1. ordered Sc$_{0.6}$Ga$_{0.4}$N in #12: PW91 calculated widest gap near the Fermi level 1.135 eV, calculated gap between filled and empty levels 1.135 eV
2. 4H-SiC in #186, C-site N (N$_\text{C}$) (site 2 of 2), 1 in every 16 substituted: GGA-PBEsol calculated widest gap near the Fermi level 1.361 eV, calculated gap between filled and empty levels 0.000 eV [measured: undoped SiC (4H, P63mc): band gap 3.26 eV (300 K)]
3. ordered Al$_{0.25}$Ga$_{0.75}$P in #215: PBE0@PBE calculated widest gap near the Fermi level 2.885 eV, calculated gap between filled and empty levels 2.885 eV
4. ordered Cd$_{0.5}$Hg$_{0.5}$Te in #156, neutral vacancy on the Te sublattice (V$_\text{Te}$) (next to 1 Cd and 3 Hg), cell size N$_{atoms}$ = 36: GGA-PBE calculated widest gap near the Fermi level 0.339 eV, calculated gap between filled and empty levels 0.339 eV
5. ordered Ba$_{0.5}$Sr$_{0.5}$HfO$_3$ in #65: GGA-PBE calculated widest gap near the Fermi level 3.724 eV, calculated gap between filled and empty levels 3.724 eV
6. WSeS in #187, S-site Te (Te$_\text{S}$), 1 in every 8 substituted: HSE06@PBE calculated widest gap near the Fermi level 1.243 eV, calculated gap between filled and empty levels 1.243 eV [measured: WSeS (P3m1): optical gap 1.89 eV (film, 1 layer, 4 K, reflectance contrast and photoluminescence)]
7. rhombohedral InSe, Se-site S (S$_\text{Se}$) (site 1 of 2), 1 in every 14 substituted: HSE06@PBE calculated widest gap near the Fermi level 0.822 eV, calculated gap between filled and empty levels 0.822 eV [measured: undoped InSe (rhombohedral, R3m): band gap 1.32 eV (indirect)]
8. Al6P5N in P31m, neutral N-on-P antisite (site 1 of 2), 36-atom cell: HSE06@PBE calculated widest gap near the Fermi level 2.317 eV, calculated gap between filled and empty levels 2.317 eV
9. GaAl$_2$P$_2$As in #156: HSE calculated widest gap near the Fermi level 1.910 eV, calculated gap between filled and empty levels 1.910 eV
10. GaIn$_2$BiO$_6$ in #146, neutral Bi-on-In antisite (Bi$_\text{In}$) (site 1 of 2), cell size N$_{atoms}$ = 30: HSE06@PBE calculated widest gap near the Fermi level 2.841 eV, calculated gap between filled and empty levels 2.841 eV
11. ZnHgCdS$_3$ in #156, at a (0001) biaxial strain of +2%, indices referred to the ordered structure's axes: SCAN calculated widest gap near the Fermi level 0.695 eV, calculated gap between filled and empty levels 0.695 eV
12. ZrSiC$_2$ in #156: LDA calculated widest gap near the Fermi level 0.814 eV, calculated gap between filled and empty levels 0.814 eV
13. ZnGeN$_2$ in #166, neutral vacancy on the Ge sublattice (V$_\text{Ge}$), cell size N$_{atoms}$ = 28: LDA (remark: doubtful: the moment doesn't fit the electron count, so bands are partly filled on this k-mesh) calculated widest gap near the Fermi level 1.266 eV, calculated gap between filled and empty levels 0.000 eV [measured: undoped ZnGeN2 (Pna21): band gap 3.2 eV (powder, diffuse reflectance at room temperature)]
14. Ba2MnO3 in C2/c: HSE (remark: not the ground state) calculated widest gap near the Fermi level 2.607 eV, calculated gap between filled and empty levels 2.607 eV, largest spin moment on one atom 3.915 μB
15. BeZnS2 in P3m1, Cl substituting for S (next to 3 Be and 1 Zn), under -3% of biaxial strain in the (0001) plane, 1 in 18: GGA-PBE calculated widest gap near the Fermi level 2.487 eV, calculated gap between filled and empty levels 0.000 eV
16. stishovite (SiO$_2$) in #136: GGA-PBEsol calculated widest gap near the Fermi level 5.629 eV, calculated gap between filled and empty levels 5.629 eV [measured: optical gap 8.75 eV (single crystal, 290 K, optical absorption threshold)]
17. Al3P2As in Imm2: LDA calculated widest gap near the Fermi level 1.312 eV, calculated gap between filled and empty levels 1.312 eV
18. ZnS in #160, Zn-site Ag (Ag$_\text{Zn}$) (site 3 of 4), 1 in every 16 substituted: GGA-PBE (remark: doubtful: the moment doesn't fit the electron count, so bands are partly filled on this k-mesh) calculated widest gap near the Fermi level 2.156 eV, calculated gap between filled and empty levels 0.000 eV [measured: undoped ZnS (β (cubic)): band gap 3.6 eV (direct)]
19. ZnSiO$_3$ in #12, O-site N (N$_\text{O}$) (next to 2 Si and 1 Zn), 1 in every 18 substituted: GGA-PBEsol calculated widest gap near the Fermi level 1.597 eV, calculated gap between filled and empty levels 1.077 eV
20. B1 ZnO, neutral vacancy on the Zn sublattice (V$_\text{Zn}$), cell size N$_{atoms}$ = 32: GGA-PBE calculated widest gap near the Fermi level 0.820 eV, calculated gap between filled and empty levels 0.000 eV [measured: undoped ZnO (phase not stated): band gap 3.2 eV (probably optical gap)]
21. ordered PbHf$_{0.5}$Ti$_{0.5}$O$_3$ in #107, neutral vacancy on the O sublattice (V$_\text{O}$) (next to 1 Hf), cell size N$_{atoms}$ = 30: B3LYP calculated widest gap near the Fermi level 1.687 eV, calculated gap between filled and empty levels 1.303 eV
22. Ge4SSeTe2 in Pm, neutral Te-on-Se antisite, 32-atom cell: HSE06@PBE calculated widest gap near the Fermi level 0.919 eV, calculated gap between filled and empty levels 0.919 eV
23. In2Al2PAs3 in R3m, neutral O interstitial, 32-atom cell: HSE06@PBE calculated widest gap near the Fermi level 1.546 eV, calculated gap between filled and empty levels 1.546 eV
24. Mo2Se3Te in P3m1, Br substituting for Se (site 1 of 3), under -3% of biaxial strain in the (0001) plane, 1 in 12: vdW-DF-C09 calculated widest gap near the Fermi level 0.363 eV, calculated gap between filled and empty levels 0.000 eV [measured: Mo2Se3Te (alloy, P63/mmc): optical gap 1.42 eV (1 layer, photoluminescence peak)]
25. ordered Ge$_{0.25}$Si$_{0.75}$ in #160, neutral F at an interstitial site (F$_\text{i}$), cell size N$_{atoms}$ = 28: GFN1-xTB (tight binding) calculated widest gap near the Fermi level 0.363 eV, calculated gap between filled and empty levels 0.000 eV
26. Zn$_2$CdO$_3$ in #44: r²SCAN calculated widest gap near the Fermi level 0.563 eV, calculated gap between filled and empty levels 0.563 eV
27. MgNaBO$_3$ in #15, neutral vacancy on the O sublattice (V$_\text{O}$) (5-fold site), cell size N$_{atoms}$ = 36: HSE06@PBE calculated widest gap near the Fermi level 4.054 eV, calculated gap between filled and empty levels 4.054 eV
28. PbTiO3 in Cmm2, N substituting for O (2-fold site), under -2.4% of biaxial strain in the (110) plane, 1 in 24: HSE (remark: doubtful) calculated widest gap near the Fermi level 1.349 eV
29. ordered In$_{0.5}$Al$_{0.5}$P$_{0.5}$As$_{0.5}$ in #25, biaxially strained by -1.5% in the (001) plane (tetragonal {001}): revPBE calculated widest gap near the Fermi level 0.990 eV, calculated gap between filled and empty levels 0.990 eV
30. ordered Cd$_{0.5}$Zn$_{0.5}$Se in #160, neutral vacancy on the Se sublattice (V$_\text{Se}$) (next to 1 Cd and 3 Zn), biaxially strained by +2% in the (0001) plane ({111} in cubic notation), cell of 28 atoms: r²SCAN calculated widest gap near the Fermi level 1.658 eV, calculated gap between filled and empty levels 1.658 eV [measured: undoped Cd0.5Zn0.5Se (alloy, F-43m): band gap 2.1 eV (experimental value quoted from Adachi's 2009 compilation)]
31. Si2N2O in Cmc21, Sb substituting for Si, 1 in 12: GGA-PBE calculated widest gap near the Fermi level 2.296 eV, calculated gap between filled and empty levels 0.442 eV
32. orthorhombic HfPbO$_3$ in #55, Pb-site Sb (Sb$_\text{Pb}$) (4-fold site), 1 in every 8 substituted: GGA-PBEsol calculated widest gap near the Fermi level 2.080 eV, calculated gap between filled and empty levels 0.000 eV [measured: undoped HfPbO3 (perovskite, Pbam): band gap 3.4 eV (optical measurement)]